DFT results

Task: estimate the MACE-MPA-0 (machine-learned potential) result for ZnNi<sub>2</sub>IrSc<sub>4</sub> (R-3m) (uniaxial strain ε = -1% along [1-100]).
Answer: volume 16.8 Å³/atom

Q: What does r2SCAN give for Sn<sub>3</sub>Np (P4/mmm) ((100) biaxial strain, ε = +0.5%)?
A: The net magnetic moment μ is 0.00 μB/atom.

Q: What does r2SCAN give for GaPt<sub>2</sub> (P6<sub>3</sub>/mmc) (with the lattice vectors of Pt<sub>2</sub>Al)?
A: The mean nearest-neighbor separation is 2.576 angstrom and the avg. NN distance at the Ga site (11 neighbors) is 2.729 angstrom.

Experimentally, unstrained Cr2B (I4/mcm) has a volume of 9.67 Å³/atom (diffraction).
Task: estimate the r2SCAN result for orthorhombic dichromium boride ((001) biaxial strain, ε = +1.2%).
Answer: volume 9.4 Å³/atom

Q: What does SevenNet-l3i5 (machine-learned potential) give for Ga<sub>2</sub>MgTe<sub>4</sub> (I422)?
A: The frequency of the lowest Γ-point optical mode (negative values denote imaginary frequencies) is -131.0 cm⁻¹.

Q: What does r2SCAN give for SbAs<sub>3</sub>S<sub>4</sub>Te<sub>2</sub> (Cm)?
A: The theoretical smallest direct gap is 0.660 eV.

Q: What does HSE06 give for Sn<sub>2</sub>Pt<sub>4</sub>LuLa<sub>3</sub> (Amm2) (remark: doubtful: it includes the strain energy of another functional's geometry)?
A: The ΔE<sub>f</sub> is -1.23 eV/atom.

Task: estimate the MACE-MPA-0 (machine-learned potential) result for V<sub>2</sub>Nb<sub>2</sub>C<sub>3</sub> (C2/m).
Answer: frequency of the lowest Γ-point optical mode (negative values denote imaginary frequencies) 174.4 cm⁻¹

Task: estimate the HISS result for C<sub>6</sub>H<sub>6</sub>IAs (P2<sub>1</sub>/m).
Answer: theoretical smallest direct gap 3.695 eV and hole conductivity effective mass (directional harmonic mean) 2.631 m₀

Q: What does HSE06 give for In4AlN3As2 (Cm)?
A: The volume is 18.4 Å³/atom.

Task: estimate the r2SCAN result for B<sub>2</sub>Al<sub>5</sub>As<sub>4</sub>Bi<sub>3</sub> (R3m).
Answer: calculated density 5.399 g cm⁻³, mean nearest-neighbor separation 2.431 angstrom, cell parameter a 4.047 angstrom, c-axis lattice parameter 70.47 angstrom and avg. NN distance at the Bi site (4 neighbors) 2.557 angstrom

Q: What does HSE06+D3(BJ) give for ReF6 (R-3) (at 1 GPa)?
A: The theoretical VBM–CBM gap is 1.81 eV.

Task: estimate the rMS-RPBEl result for Rh2Pt3Cu2 (R3m) (at 16 GPa).
Answer: theoretical VBM–CBM gap 0.00 eV

Q: What does SCAN give for Zn<sub>2</sub>CsI<sub>5</sub> (C2)?
A: The effective mass of electrons is 0.38 m₀.

Task: estimate the PBEsol result for PNbO<sub>4</sub> (C2/c).
Answer: effective mass of electrons 0.74 m₀

Q: What does HSE06 give for Ti9O17 (P-1) (+2% biaxial strain in the (010) plane, other dimensions held)?
A: The DOS near E<sub>F</sub> (about ±0.4 eV) is 0.268 states/eV per atom, the strain energy per atom is 12.27 meV atom⁻¹ and the average in-plane stress (tensile positive) is 8.704 GPa.

Task: estimate the PET-OMAD-S (machine-learned potential) result for CdAg<sub>4</sub>La<sub>5</sub> (P4/mmm).
Answer: volume 27.1 Å³/atom

Q: What does PBEsol give for Sn<sub>5</sub>Al<sub>6</sub> (R-3c)?
A: The Voigt–Reuss–Hill shear modulus is 30.88 GPa, the Hill Young's modulus E<sub>H</sub> is 78.14 GPa, the elastic stiffness constant C<sub>11</sub> is 93.23 GPa, the elastic stiffness constant C<sub>12</sub> is 31.58 GPa and the elastic stiffness constant C<sub>13</sub> is 33.01 GPa.

Q: What does r2SCAN give for Ba2MgSe2F2 (P-4m2) (on the lattice of Ba2CdSe2F2)?
A: The theoretical VBM–CBM gap is 3.12 eV.

Q: What does r2SCAN give for WCrZr<sub>10</sub> (P-1) ((001) biaxial strain, ε = +0.8%) (remark: doubtful: the result may have an error that comes from the set-up or the analysis)?
A: The longest Zr bond length in the first coordination shell is 3.696 angstrom.

Q: What does PBEsol give for GaHgCdCuS<sub>4</sub> (I-4)?
A: The volume is 21.4 Å³/atom.

Task: estimate the HSE06 result for In<sub>4</sub>AgNi (P4/mmm).
Answer: theoretical VBM–CBM gap 0.00 eV

Measurements on VPO5 (phase not stated) find a formation enthalpy of -1658.5 kJ/mol (298 K).
Task: estimate the LAK result for vanadium oxyphosphate (P4/nmm) (initial symmetry P4/n).
Answer: ΔE<sub>f</sub> -2.48 eV/atom

Task: estimate the LDA result for SnCuPd (P4/nmm).
Answer: DOS near E<sub>F</sub> (about ±0.2 eV) 0.418 states/eV per atom